Formula	Symmetry	Case	measured	Method	Remark	Result
Pt3S2Se4	C2/m	-2.4% uniaxial strain along [010], other dimensions held	-	LDA	-	average DOS within approximately ±0.2 eV of the Fermi level 0.172 states/eV per atom
ordered KCl0.75Br0.25	R-3m	+3% biaxial strain in the (0001) plane, other dimensions held	-	PBE+D3	-	electron effective mass m* 0.45 m_0
Y2Ga3Al2N7	R3m	-	-	PET-OMAD-S+D3(BJ) (machine-learned potential)	without LO-TO splitting	highest-frequency Γ mode without LO–TO splitting 708 cm⁻¹
ordered Hg0.5Zn0.5Te	P3m1	-	-	LDA	without LO-TO splitting	highest-frequency Γ mode without LO–TO splitting 181 cm⁻¹
Cr2CN	P-6m2	-1.5% uniaxial strain along [0001]	-	PBE	-	a-axis length 2.707 Å; lattice parameter c 10.24 Å; crystal density 6.641 g/cm^3; mean nearest-neighbour distance 2.017 Å; shortest C–neighbor distance in the first coordination shell 2.023 Å; d_max from C to its first coordination shell 2.024 Å
β-InSe	-	at 1 GPa	InSe (P63/mmc) at ambient pressure: band gap = 1.27 eV (300 K, optical absorption)	LAK	-	theoretical smallest direct gap 1.269 eV
SnGe3S2Se2	Pm	-	-	optB88-vdW	without LO-TO splitting	highest-frequency Γ mode without LO–TO splitting 284 cm⁻¹
BaPtSn	P-6m2	-	-	WC	doubtful	avg. Fermi velocity v_F 4.267 10⁵ m/s
SnPbHf2O6	Amm2	+2% biaxial strain in the (010) plane, other dimensions held	-	r2SCAN	-	mean nearest-neighbour distance 2.084 Å; shortest Sn–neighbor distance in the first coordination shell 2.155 Å; d_max from Sn to its first coordination shell 2.155 Å
Nb3AlC2	P6_3/mmc	-2% biaxial strain in the (0001) plane	-	r2SCAN	-	average DOS within approximately ±0.4 eV of the Fermi level 0.214 states/eV per atom; strain energy per atom 14.15 meV per atom; mean biaxial stress (tension positive) -9.047 GPa
ordered Zr0.5Ti0.5N	P4/mmm	+2.4% biaxial strain in the (001) plane	-	PBEsol	-	average DOS within approximately ±0.2 eV of the Fermi level 0.446 states/eV per atom; avg. Fermi velocity v_F 6.908 10⁵ m/s
ordered Si0.5Ge0.25Sn0.25	P-6m2	+2.4% biaxial strain in the (0001) plane	-	r2SCAN	-	average DOS within approximately ±0.2 eV of the Fermi level 0.115 states/eV per atom
MoFeSn	P6_3/mmc	-2% biaxial strain in the (0001) plane	-	PBEsol	-	magnetization M 0.0 μ_B/atom
LiScS2	R-3m	-1% biaxial strain in the (0001) plane	-	PBE	-	theoretical electronic band gap 1.5 eV
Sc4GaN5	C2/m	-1% biaxial strain in the (100) plane	-	PBE	-	harmonic mean of the directional hole effective masses 0.443 m_0; strain energy per atom 3.192 meV per atom; mean biaxial stress (tension positive) -4.424 GPa
Bi2SiO5	Cmc21	+1.2% shear strain between [001] and [100]	-	PET-OMat-S (machine-learned potential)	-	strain energy per atom 0.248 meV per atom; shearing stress 0.487 GPa